[r²SCAN] R-phase NiTi (P-3), +1% [0001] uniaxial strain: lattice constant a = 7.185 Å, lattice constant c = 5.381 Å, density = 6.620 g/cm³, mean distance to the nearest neighbour = 2.463 Å, shortest distance from Ti to its first shell of neighbours = 2.388 Å, longest distance from Ti to its first shell of neighbours = 3.213 Å; vs observed: unstrained NiTi (β, Pm-3m): density 6.5 g/cm³; unstrained NiTi (P-3): a = 7.341, c = 5.27 Å (diffraction)
[PET-OMAD-S (machine-learned potential)] ScTaBi (I4/mmm) (remark: without LO-TO splitting): top optical phonon = 243 cm-1
[r²SCAN] ordered GaP0.5As0.5 (Cm), +2% equibiaxial strain in (010) (remark: doubtful): static permittivity = 12.9
[r²SCAN] nickel germanide (NiGe) (P2_13), -2% [111] uniaxial strain: energy relative to the unstrained cell = 2.433 meV/atom, uniaxial stress, positive in tension = -2.784 GPa